Calculations on ScTi4P5 in R-3m, #166 with r²SCAN+rVV10 yield a V/N of 16 Å³/atom. Calculations on Au2Se in P4/nmm, #129 with r²SCAN+rVV10 yield a V/N of 24 Å³/atom. With r2SCAN, we obtain for ScSi3N5 in P6_3/mmc, #194 a V/N of 10 Å³/atom. Calculations on GaB in P-3, #147 (NM calculation) with r2SCAN yield a V/N of 12 Å³/atom. Calculations on MnNb3S6 in P3m1, #156 with r²SCAN+rVV10 yield a V/N of 18 Å³/atom. With HSE06, we obtain for CdSiAsP in I212121 a V/N of 23 Å³/atom. With r2SCAN, we obtain for MnCoSi2 in P2_1, #4 a V/N of 11 Å³/atom. Calculations on CaIn2O2 in Cm with r2SCAN yield a V/N of 18 Å³/atom. With r2SCAN, we obtain for Y2Zn2O5 in Pc, #7 a V/N of 13 Å³/atom. Calculations on Sr2AlS3 in Pc, #7 with r2SCAN yield a V/N of 28 Å³/atom. With r²SCAN+rVV10, we obtain for PtTiF7 in I4/mmm, #139 a V/N of 13 Å³/atom. When FeN (F-43m) is measured, the volume is 9.99 Å³/atom (diffraction). Calculations on FeN (iron mononitride) in P6_3mc, #186 with r2SCAN yield a V/N of 11 Å³/atom. Calculations on Cu2GaGe in P-3m1, #164 with r2SCAN yield a V/N of 15 Å³/atom. With r²SCAN+rVV10, we obtain for Cu2PF in P-1, #2 a V/N of 14 Å³/atom. With r2SCAN, we obtain for BaN4 in Fmmm a V/N of 18 Å³/atom. Calculations on V12Cu3Ga4AlN4 in P1 with r2SCAN yield a V/N of 11 Å³/atom.